Relaxed structures from a DFT study of Co on B's site in BAs (F-43m)

They can include metastable forms and reference structures, such as a clean host or a free molecule. Learned potentials proposed many of the starting structures, and made any amorphous part.

A periodic cell (As27B26Co, charge -1, net moment 3 μB), relaxed in HSE06:
54
Lattice="-7.1767 0 7.1767 0 7.1767 7.1767 -7.1767 7.1767 0" pbc="T T T"
Co -7.172 7.183 0.021
B -4.785 2.393 2.394
B -7.183 4.77 2.421
B -9.584 7.172 2.422
As -3.583 3.594 3.583
As -5.978 5.989 3.584
As -8.365 8.376 3.584
B -9.565 4.789 4.794
B -4.781 4.792 4.794
B -7.172 7.183 4.791
B -9.562 9.573 4.794
As -5.981 3.589 5.981
As -8.368 5.987 5.982
As -3.578 5.992 5.981
As -10.766 8.373 5.981
As -5.976 8.379 5.982
As -8.362 10.776 5.981
B -7.172 4.789 7.185
B -9.566 7.182 7.185
B -4.778 7.184 7.185
B -11.936 9.597 7.193
B -7.171 9.576 7.185
B -9.584 11.945 7.193
As -8.367 3.586 8.369
As -10.769 5.987 8.369
As -5.977 5.988 8.373
As -8.366 8.377 8.373
As -3.574 8.378 8.369
As -10.76 10.771 8.37
As -5.977 10.779 8.369
As -13.066 8.466 8.468
As -8.454 13.076 8.468
B -9.559 4.796 9.571
B -11.936 7.193 9.598
B -7.172 7.183 9.578
B -14.337 9.596 9.597
B -9.561 9.572 9.579
B -11.959 11.97 9.579
As -8.365 5.989 10.774
As -10.758 8.37 10.769
As -5.979 8.376 10.774
As -13.162 10.773 10.769
As -8.358 10.77 10.769
As -10.762 13.172 10.769
B -9.581 7.204 11.949
B -7.193 9.593 11.95
B -14.327 11.949 11.95
B -11.939 14.338 11.949
B -11.955 9.576 11.97
As -8.45 8.463 13.079
As -13.07 13.079 13.079
As -10.76 10.771 13.168
B -9.581 9.593 14.337
B -11.939 11.949 14.337

A periodic cell (As27B26Co, charge +1, net moment 1 μB), relaxed in DD-RSH-CAM with forces of up to 0.11 eV/Å left:
54
Lattice="-7.1767 0 7.1767 0 7.1767 7.1767 -7.1767 7.1767 0" pbc="T T T"
B -4.755 4.755 0.001
Co -7.176 7.178 0.017
B -2.414 0.023 2.407
B -4.787 2.391 2.398
B -0.016 2.418 2.408
B -7.159 4.761 2.408
B -2.389 4.788 2.398
B -4.762 7.155 2.407
As -3.588 3.589 3.586
As -5.983 5.984 3.59
As -8.369 8.372 3.59
B -4.769 0.008 4.771
B -7.178 2.411 4.77
B -9.568 4.785 4.784
B -4.786 4.786 4.785
B -7.176 7.178 4.785
B -2.406 7.17 4.77
B -9.566 9.569 4.785
B -7.174 11.944 4.769
As -5.988 3.598 5.974
As -8.373 5.983 5.974
As -3.595 5.989 5.974
As -10.757 8.367 5.974
As -5.979 8.373 5.974
As -8.364 10.758 5.974
B -4.766 2.413 7.146
B -2.41 4.766 7.146
B -9.597 2.423 7.178
B -7.177 4.792 7.178
B -9.564 7.177 7.179
B -4.788 7.178 7.179
B -7.175 9.564 7.178
As -8.375 3.6 8.364
As -10.755 5.977 8.364
As -5.983 5.986 8.37
As -8.369 8.37 8.37
As -3.597 8.379 8.364
As -10.764 10.766 8.376
As -5.977 10.756 8.364
As -13.018 8.515 8.518
As -8.511 13.017 8.518
B -4.788 4.789 9.57
B -7.176 7.178 9.574
B -9.564 9.566 9.57
As -8.366 5.984 10.765
As -10.758 8.371 10.769
As -5.986 8.372 10.766
As -13.162 10.769 10.767
As -8.366 10.763 10.767
As -10.77 13.161 10.769
B -11.96 9.571 11.961
As -8.505 8.513 13.059
As -13.024 13.019 13.059
As -10.764 10.766 13.163

A periodic cell (As27B26Co, charge -2, net moment 2 μB), relaxed in DD-RSH-CAM:
54
Lattice="-7.1767 0 7.1767 0 7.1767 7.1767 -7.1767 7.1767 0" pbc="T T T"
As -3.588 3.589 3.588
As -5.986 5.987 3.573
As -8.366 8.368 3.573
B -9.572 4.781 4.795
B -4.791 4.793 4.795
B -7.176 7.178 4.793
B -9.561 9.563 4.795
B -4.78 9.575 4.795
As -5.98 3.579 5.986
As -8.373 5.981 5.984
As -3.576 5.982 5.985
As -10.776 8.374 5.985
As -5.979 8.375 5.984
As -8.372 10.777 5.986
B -7.175 4.783 7.188
B -9.572 7.178 7.188
B -4.78 7.177 7.188
B -11.949 9.583 7.219
B -7.177 9.573 7.188
B -9.58 11.949 7.219
As -8.365 3.573 8.375
As -10.782 5.988 8.375
As -5.977 5.98 8.381
As -13.123 8.41 8.416
As -8.375 8.376 8.381
As -3.57 8.368 8.375
As -10.764 10.766 8.358
As -5.987 10.783 8.375
As -8.406 13.122 8.415
B -9.56 4.793 9.571
B -11.96 7.208 9.586
B -7.176 7.178 9.586
B -14.323 9.572 9.585
B -9.574 9.575 9.586
B -4.792 9.562 9.571
B -11.955 11.957 9.586
B -7.206 11.961 9.585
B -9.569 14.324 9.586
As -8.37 5.984 10.786
As -10.774 8.357 10.76
As -5.982 8.371 10.786
As -13.174 10.758 10.761
As -8.355 10.775 10.761
As -10.755 13.175 10.76
B -9.599 7.211 11.948
B -11.929 14.321 11.948
B -7.207 9.601 11.951
B -14.321 11.931 11.951
As -8.501 8.506 13.056
As -13.028 13.026 13.057
As -10.764 10.766 13.183
Co -7.176 7.178 14.198
B -9.591 9.595 14.345
B -11.938 11.937 14.345

A periodic cell (As27B26Co, charge +2), relaxed in DD-RSH-CAM:
54
Lattice="-7.1767 0 7.1767 0 7.1767 7.1767 -7.1767 7.1767 0" pbc="T T T"
Co -7.176 7.177 0.215
B -2.418 0.029 2.395
B -4.757 7.15 2.395
As -3.587 3.589 3.573
As -5.989 5.988 3.582
As -8.363 8.368 3.581
B -4.794 0.032 4.78
B -7.158 2.384 4.78
B -2.387 2.391 4.762
B -9.569 4.785 4.785
B -4.788 4.787 4.762
B -0.017 4.795 4.78
B -2.382 7.147 4.78
B -7.176 7.178 4.777
As -5.986 3.609 5.964
As -8.37 5.984 5.971
As -3.608 5.986 5.964
As -10.744 8.369 5.964
As -5.981 8.372 5.971
As -8.366 10.747 5.963
B -4.748 2.43 7.105
B -2.427 4.749 7.105
B -7.176 4.792 7.17
B -9.562 7.178 7.17
B -4.79 7.178 7.17
B -7.176 9.563 7.17
As -8.373 3.601 8.355
As -10.752 5.978 8.354
As -5.985 5.988 8.361
As -8.367 8.367 8.362
As -3.6 8.379 8.354
As -10.764 10.766 8.408
As -5.979 10.754 8.355
As -12.975 8.559 8.511
As -8.554 12.973 8.511
B -7.192 2.424 9.573
B -9.568 4.784 9.56
B -4.797 4.799 9.567
B -7.176 7.178 9.564
B -9.555 9.557 9.567
B -4.784 9.572 9.56
B -7.159 11.931 9.573
As -8.37 5.979 10.748
As -5.982 8.377 10.748
As -10.742 8.381 10.788
As -8.377 10.745 10.787
As -13.151 10.787 10.787
As -10.787 13.151 10.788
B -11.96 9.571 11.961
As -8.413 8.416 13.114
As -13.116 13.117 13.115
As -10.765 10.766 13.159
B -9.574 9.575 14.346
B -11.955 11.957 14.346

A periodic cell (As27B26Co, charge +2, net moment 2 μB), relaxed in DD-RSH-CAM with forces of up to 0.16 eV/Å left:
54
Lattice="-7.1767 0 7.1767 0 7.1767 7.1767 -7.1767 7.1767 0" pbc="T T T"
Co -7.176 7.178 0.055
B -2.414 0.023 2.395
B -4.761 7.156 2.395
As -3.587 3.589 3.587
As -5.984 5.984 3.597
As -8.369 8.371 3.596
B -4.776 0.01 4.766
B -2.391 2.394 4.775
B -4.784 4.785 4.775
B -7.176 7.178 4.775
As -5.988 3.6 5.977
As -8.372 5.982 5.979
As -3.596 5.989 5.978
As -10.756 8.367 5.978
As -5.979 8.373 5.979
As -8.364 10.756 5.977
B -4.765 2.414 7.13
B -2.411 4.765 7.13
B -7.178 4.791 7.168
B -9.564 7.176 7.168
B -4.788 7.179 7.168
B -7.174 9.565 7.168
As -8.374 3.603 8.368
As -10.753 5.978 8.367
As -5.983 5.987 8.371
As -8.369 8.369 8.371
As -3.599 8.378 8.367
As -10.764 10.766 8.39
As -5.978 10.753 8.368
As -12.99 8.545 8.538
As -8.539 12.988 8.538
B -7.192 2.419 9.573
B -9.565 4.789 9.569
B -4.792 4.793 9.561
B -7.176 7.178 9.562
B -9.56 9.562 9.561
B -4.787 9.567 9.569
B -7.16 11.936 9.573
As -8.365 5.986 10.768
As -10.753 8.374 10.783
As -5.988 8.37 10.768
As -13.16 10.774 10.781
As -8.369 10.758 10.781
As -10.776 13.158 10.783
B -7.176 4.774 11.941
B -9.576 7.169 11.943
B -7.176 9.581 11.941
B -11.957 9.573 11.954
B -9.572 11.959 11.954
As -8.494 8.503 13.068
As -13.034 13.029 13.069
As -10.764 10.766 13.177
B -9.594 9.597 14.346
B -11.935 11.936 14.347

A periodic cell (As27B26Co, charge -4), relaxed in DD-RSH-CAM with forces of up to 0.25 eV/Å left:
54
Lattice="-7.1767 0 7.1767 0 7.1767 7.1767 -7.1767 7.1767 0" pbc="T T T"
B -7.181 4.75 2.438
B -9.582 7.146 2.439
As -3.576 3.585 3.568
As -5.966 5.978 3.571
As -8.358 8.364 3.571
B -7.192 2.436 4.761
B -9.567 4.771 4.799
B -4.766 4.793 4.801
B -7.163 7.172 4.802
B -9.548 9.564 4.796
As -5.976 3.586 5.963
As -8.364 5.973 5.963
As -3.555 5.993 5.974
As -10.761 8.357 5.964
As -5.96 8.372 5.967
As -8.345 10.772 5.973
Co -0.142 7.089 7.038
B -9.579 2.422 7.16
B -7.172 4.781 7.188
B -9.557 7.167 7.189
B -4.762 7.182 7.193
B -11.962 9.554 7.189
B -7.156 9.566 7.192
B -9.556 11.95 7.207
As -13.162 8.343 8.345
As -8.365 3.576 8.351
As -10.765 5.968 8.353
As -5.968 5.984 8.355
As -8.355 8.365 8.355
As -3.553 8.368 8.357
As -10.763 10.75 8.35
As -5.964 10.779 8.358
As -8.404 13.096 8.501
B -9.545 4.79 9.571
B -11.96 7.188 9.563
B -7.166 7.172 9.581
B -14.327 9.548 9.558
B -9.554 9.564 9.578
B -4.775 9.557 9.569
B -11.953 11.955 9.578
As -10.768 8.353 10.736
As -13.16 10.743 10.734
As -8.354 5.979 10.757
As -5.97 8.369 10.765
As -8.348 10.761 10.753
As -10.768 13.165 10.765
B -9.566 7.212 11.939
B -14.303 11.934 11.942
B -11.94 9.572 11.968
B -11.933 14.313 11.956
As -8.453 8.522 13.049
As -13.05 13.072 13.09
As -10.765 10.762 13.162
B -11.93 11.939 14.339

A periodic cell (As27B26Co, charge -4, net moment 2 μB), relaxed in DD-RSH-CAM with forces of up to 0.12 eV/Å left:
54
Lattice="-7.1767 0 7.1767 0 7.1767 7.1767 -7.1767 7.1767 0" pbc="T T T"
As -3.579 3.58 3.564
As -5.974 5.978 3.562
As -8.354 8.359 3.562
B -9.565 4.767 4.801
B -4.78 4.783 4.791
B -7.167 7.167 4.802
B -9.552 9.552 4.787
As -5.978 3.573 5.974
As -8.362 5.97 5.967
As -3.574 5.979 5.972
As -10.762 8.355 5.973
As -5.967 8.366 5.968
As -8.353 10.759 5.971
B -9.591 2.421 7.178
B -7.174 4.776 7.191
B -9.556 7.162 7.191
B -4.772 7.176 7.193
B -11.94 9.571 7.208
B -7.161 9.557 7.192
B -9.57 11.936 7.205
As -8.36 3.571 8.356
As -10.768 5.971 8.355
As -5.974 5.977 8.359
As -13.114 8.397 8.413
As -8.358 8.359 8.358
As -3.568 8.365 8.357
As -10.754 10.756 8.35
As -5.967 10.766 8.356
As -8.396 13.104 8.415
B -9.55 4.785 9.569
B -11.942 7.194 9.58
B -7.168 7.168 9.584
B -14.314 9.574 9.585
B -9.555 9.559 9.581
B -4.78 9.552 9.573
B -7.189 11.942 9.581
B -11.95 11.954 9.581
B -9.569 14.319 9.585
As -10.768 8.347 10.744
As -8.341 10.767 10.745
As -8.358 5.975 10.762
As -5.972 8.359 10.765
As -13.162 10.755 10.755
As -10.75 13.166 10.753
B -9.6 7.2 11.933
B -7.198 9.596 11.941
B -11.941 9.57 11.978
B -14.307 11.928 11.953
B -11.925 14.307 11.952
As -8.527 8.527 13.016
As -13.046 13.043 13.081
As -10.762 10.763 13.17
Co -7.219 7.217 14.201
B -11.929 11.93 14.348

A periodic cell (As27B26Co, charge -3, net moment 1 μB), relaxed in DD-RSH-CAM with forces of up to 0.11 eV/Å left:
54
Lattice="-7.1767 0 7.1767 0 7.1767 7.1767 -7.1767 7.1767 0" pbc="T T T"
B -4.757 4.756 0
As -3.588 3.59 3.581
As -5.985 5.986 3.571
As -8.367 8.369 3.571
B -9.574 4.779 4.803
B -4.791 4.793 4.798
B -7.176 7.178 4.8
B -9.561 9.563 4.798
B -4.778 9.577 4.803
As -5.984 3.582 5.984
As -8.373 5.98 5.979
As -3.579 5.986 5.983
As -10.773 8.369 5.983
As -5.979 8.375 5.979
As -8.368 10.774 5.984
B -9.595 2.423 7.176
B -7.179 4.785 7.194
B -9.57 7.174 7.195
B -4.782 7.181 7.194
B -11.95 9.583 7.216
B -7.173 9.571 7.194
B -9.579 11.949 7.216
As -8.37 3.576 8.368
As -10.778 5.983 8.369
As -5.981 5.984 8.373
As -13.121 8.411 8.42
As -8.371 8.372 8.373
As -3.574 8.373 8.369
As -10.764 10.766 8.358
As -5.982 10.779 8.368
As -8.407 13.121 8.42
B -9.56 4.794 9.575
B -11.955 7.205 9.588
B -7.176 7.178 9.589
B -14.326 9.576 9.587
B -9.57 9.572 9.588
B -4.792 9.562 9.575
B -11.958 11.96 9.588
B -7.203 11.956 9.587
B -9.574 14.328 9.588
As -8.37 5.984 10.778
As -10.774 8.357 10.759
As -5.982 8.371 10.778
As -13.174 10.758 10.759
As -8.355 10.774 10.759
As -10.755 13.175 10.759
B -9.599 7.212 11.949
B -11.929 14.32 11.949
B -7.208 9.602 11.952
B -14.321 11.931 11.952
As -8.507 8.512 13.056
As -13.022 13.02 13.056
As -10.764 10.766 13.179
Co -7.176 7.178 14.197

A periodic cell (As27B26Co, charge -4, net moment 2 μB), relaxed in DD-RSH-CAM with forces of up to 0.16 eV/Å left:
54
Lattice="-7.1767 0 7.1767 0 7.1767 7.1767 -7.1767 7.1767 0" pbc="T T T"
B -2.422 2.426 0.007
B -4.753 4.753 0.007
As -3.587 3.59 3.573
As -5.985 5.987 3.569
As -8.367 8.369 3.569
B -9.578 4.776 4.809
B -4.791 4.793 4.798
B -7.176 7.178 4.809
B -9.562 9.562 4.798
B -4.775 9.58 4.809
As -5.988 3.585 5.981
As -8.374 5.98 5.974
As -3.582 5.989 5.979
As -10.77 8.366 5.979
As -5.978 8.376 5.975
As -8.364 10.771 5.98
B -7.182 4.787 7.2
B -9.569 7.171 7.2
B -4.783 7.185 7.2
B -11.951 9.581 7.213
B -7.17 9.569 7.2
B -9.577 11.951 7.214
As -8.374 3.58 8.363
As -10.774 5.979 8.364
As -5.984 5.986 8.366
As -13.121 8.411 8.426
As -8.368 8.37 8.366
As -3.578 8.377 8.364
As -10.764 10.766 8.356
As -5.978 10.775 8.363
As -8.407 13.121 8.425
B -9.56 4.794 9.58
B -11.949 7.202 9.591
B -7.176 7.178 9.592
B -14.329 9.581 9.59
B -9.568 9.57 9.589
B -4.792 9.562 9.58
B -11.96 11.962 9.589
B -7.2 11.951 9.59
B -9.58 14.33 9.591
As -8.368 5.986 10.772
As -10.772 8.357 10.756
As -5.984 8.37 10.772
As -13.175 10.758 10.757
As -8.354 10.774 10.757
As -10.756 13.176 10.757
B -9.601 7.212 11.952
B -7.209 9.603 11.954
B -14.32 11.929 11.954
B -11.928 14.321 11.951
As -8.512 8.517 13.054
As -13.017 13.015 13.054
As -10.764 10.766 13.178
Co -7.176 7.178 14.194

A periodic cell (As27B26Co), relaxed in DD-RSH-CAM:
54
Lattice="-7.1767 0 7.1767 0 7.1767 7.1767 -7.1767 7.1767 0" pbc="T T T"
B -2.47 2.473 0.038
B -4.705 4.706 0.038
B -2.385 0.008 2.383
B -4.799 2.381 2.437
B -7.174 4.794 2.381
B -2.377 4.798 2.437
B -4.79 7.171 2.383
As -3.588 3.589 3.605
As -5.981 5.983 3.581
As -8.371 8.373 3.581
B -7.209 2.433 4.79
B -9.567 4.788 4.788
B -4.791 4.793 4.795
B -11.933 7.151 4.794
B -7.176 7.178 4.785
B -2.419 7.204 4.794
B -9.561 9.562 4.795
B -4.785 9.567 4.788
B -7.143 11.923 4.79
As -5.991 3.6 5.981
As -8.37 5.984 5.979
As -3.597 5.993 5.981
As -10.755 8.362 5.981
As -5.982 8.371 5.979
As -8.361 10.755 5.981
B -4.79 2.388 7.155
B -7.181 4.793 7.192
B -2.386 4.791 7.155
B -9.562 7.172 7.193
B -4.79 7.183 7.193
B -7.171 9.562 7.192
As -8.381 3.605 8.386
As -10.748 5.97 8.386
As -5.984 5.987 8.383
As -13.15 8.375 8.378
As -8.368 8.369 8.383
As -3.605 8.385 8.386
As -10.764 10.766 8.363
As -5.971 10.75 8.386
As -8.378 13.157 8.378
B -7.178 2.384 9.558
B -7.176 7.178 9.597
B -9.57 9.574 9.569
B -11.958 11.958 9.569
As -10.777 8.373 10.748
As -13.158 10.746 10.743
As -8.371 10.786 10.743
As -10.752 13.159 10.748
As -8.354 5.994 10.81
As -5.998 8.361 10.81
As -8.555 8.571 13.145
As -12.973 12.961 13.145
As -10.764 10.766 13.159
Co -7.176 7.178 14.083

A periodic cell (As27B26Co, net moment 2 μB), relaxed in DD-RSH-CAM with forces of up to 0.14 eV/Å left:
54
Lattice="-7.1767 0 7.1767 0 7.1767 7.1767 -7.1767 7.1767 0" pbc="T T T"
Co -7.176 7.178 0.003
B -2.416 0.006 2.421
B -0.003 2.42 2.42
B -7.172 4.759 2.42
B -4.759 7.173 2.421
As -3.588 3.59 3.582
As -5.981 5.983 3.595
As -8.371 8.373 3.595
B -9.567 4.787 4.79
B -4.782 4.784 4.791
B -7.176 7.178 4.792
B -9.57 9.572 4.791
B -4.785 9.569 4.79
As -5.991 3.589 5.976
As -8.372 5.982 5.982
As -3.586 5.992 5.976
As -10.766 8.363 5.976
As -5.98 8.373 5.982
As -8.361 10.767 5.976
B -4.78 2.399 7.16
B -7.178 4.785 7.181
B -2.395 4.78 7.16
B -9.57 7.175 7.181
B -4.782 7.181 7.181
B -7.174 9.571 7.181
As -8.375 3.587 8.363
As -10.769 5.978 8.363
As -5.983 5.986 8.364
As -8.369 8.37 8.364
As -3.583 8.378 8.363
As -10.764 10.766 8.379
As -5.977 10.769 8.363
As -13.054 8.479 8.519
As -8.475 13.054 8.519
B -9.564 4.79 9.57
B -4.792 4.793 9.566
B -7.176 7.178 9.568
B -9.56 9.562 9.566
B -4.788 9.566 9.571
As -8.366 5.987 10.767
As -10.76 8.37 10.767
As -5.986 8.369 10.767
As -13.161 10.769 10.766
As -8.368 10.763 10.766
As -10.769 13.162 10.767
B -9.591 7.192 11.935
B -7.193 9.594 11.934
B -14.336 11.938 11.934
B -11.938 14.34 11.935
As -8.476 8.483 13.057
As -13.053 13.049 13.057
As -10.764 10.766 13.164
B -9.591 9.595 14.334
B -11.938 11.938 14.334

A periodic cell (As27B26Co, charge -1, net moment 1 μB), relaxed in DD-RSH-CAM:
54
Lattice="-7.1767 0 7.1767 0 7.1767 7.1767 -7.1767 7.1767 0" pbc="T T T"
B -4.784 2.393 2.402
B -7.178 4.786 2.421
B -9.565 7.176 2.42
B -4.779 7.189 2.42
B -7.166 9.579 2.421
As -3.583 3.594 3.597
As -5.974 5.985 3.602
As -8.369 8.381 3.602
B -9.568 4.786 4.794
B -4.779 4.79 4.81
B -7.172 7.183 4.804
B -9.565 9.575 4.81
As -5.987 3.585 5.986
As -8.371 5.984 5.988
As -3.572 5.998 5.986
As -10.772 8.367 5.986
As -5.972 8.382 5.988
As -8.356 10.78 5.985
B -9.592 2.43 7.171
B -11.928 4.758 7.172
B -7.173 4.789 7.193
B -9.568 7.18 7.193
B -4.775 7.185 7.193
B -11.973 9.561 7.188
B -7.17 9.577 7.192
B -9.547 11.981 7.188
As -8.367 3.584 8.377
As -10.774 5.986 8.377
As -5.974 5.987 8.38
As -8.369 8.379 8.38
As -3.57 8.379 8.377
As -10.76 10.771 8.37
As -5.976 10.781 8.377
As -13.134 8.402 8.471
As -8.386 13.139 8.471
B -9.559 4.796 9.578
B -7.172 7.183 9.585
B -9.566 9.578 9.581
B -11.953 11.964 9.581
As -8.365 5.989 10.782
As -10.767 8.368 10.762
As -5.979 8.376 10.782
As -13.164 10.763 10.761
As -8.356 10.78 10.761
As -10.753 13.174 10.762
B -9.592 7.21 11.942
B -7.199 9.607 11.941
B -14.321 11.935 11.941
B -11.928 14.332 11.942
B -11.952 9.579 11.971
As -8.502 8.523 13.059
As -13.019 13.019 13.059
As -10.76 10.771 13.182
Co -7.172 7.183 14.203

A periodic cell (As27B26Co, charge -1, net moment 3 μB), relaxed in DD-RSH-CAM with forces of up to 0.15 eV/Å left:
54
Lattice="-7.1767 0 7.1767 0 7.1767 7.1767 -7.1767 7.1767 0" pbc="T T T"
B -4.784 2.394 2.394
B -7.183 4.766 2.425
B -9.588 7.172 2.427
As -3.583 3.594 3.584
As -5.979 5.99 3.584
As -8.364 8.376 3.584
B -7.192 2.421 4.77
B -9.564 4.79 4.795
B -4.782 4.793 4.794
B -7.172 7.183 4.793
B -9.562 9.573 4.794
B -4.78 9.575 4.795
As -5.98 3.589 5.982
As -8.367 5.987 5.983
As -3.577 5.99 5.982
As -10.766 8.375 5.982
As -5.976 8.378 5.983
As -8.363 10.776 5.982
B -7.172 4.789 7.186
Co -14.348 7.183 7.183
B -9.566 7.182 7.186
B -4.778 7.183 7.186
B -11.933 9.6 7.197
B -7.172 9.576 7.186
B -9.587 11.942 7.197
As -8.366 3.586 8.369
As -10.77 5.988 8.37
As -5.977 5.988 8.373
As -8.367 8.377 8.373
As -3.574 8.377 8.37
As -10.76 10.771 8.365
As -5.978 10.78 8.369
As -13.05 8.482 8.484
As -8.47 13.06 8.484
B -9.56 4.795 9.571
B -11.932 7.194 9.604
B -7.172 7.183 9.579
B -14.337 9.599 9.602
B -9.561 9.573 9.579
B -11.959 11.969 9.579
As -8.366 5.988 10.773
As -10.758 8.368 10.77
As -5.978 8.377 10.773
As -13.164 10.773 10.769
As -8.356 10.769 10.769
As -10.762 13.175 10.77
B -9.586 7.203 11.945
B -14.328 11.944 11.947
B -11.934 14.339 11.946
As -8.471 8.484 13.055
As -13.049 13.058 13.055
As -10.76 10.771 13.169
B -9.584 9.597 14.339
B -11.936 11.945 14.339
